hexagonal ZrCr2AlC2 (zirconium chromium aluminum carbide) (space group P63/mmc) by PBEsol (remark: without LO-TO splitting) => top optical phonon 613 cm-1
hexagonal lithium hydride (space group P63/mmc) by optB88-vdW (remark: without LO-TO splitting) => top optical phonon 1005 cm-1; vs experimental value: LiH (Fm-3m): highest zone-centre phonon = 592 cm⁻¹ (zone-centre TO phonon)